Q: What does HSE03 give for Ta2O5 (#59) (-3% (001) biaxial strain, out-of-plane dimension fixed)?
A: The calculated E_g^dir is 4.573 eV.
Measurements on unstrained Ta2O5 (Amm2) find a band gap of 4.0 eV (powder, diffuse reflectance).

Q: What does DSH give for CdLa2PbO6 (#146)?
A: The calculated E_g^dir is 3.619 eV.

Q: What does HSE12 give for ordered Si0.5Ge2.5N4 (#9)?
A: The calculated E_g^dir is 4.982 eV.

Q: What does HSE give for PbS2 (#140) (at the lattice parameters of PbSe2)?
A: The calculated E_g^dir is 1.258 eV.